formula	symmetry	system	method	computed band gap [eV]	observed
Sn2SbBr	P-6m2	-	r²SCAN	0.00	-
Fe	-	(111)-oriented slab, thickness ≈ 7 Å	LDA (VWN)	0.00	-
δ-WN	P-6m2, hexagonal	(11-20) face, 7.1 Å thick film	vdW-DF-C09	0.00	-
Ba$_{2}$N	R-3m, rhombohedral	-	LDA	0.00	band gap = 0 eV (metallic, no gap)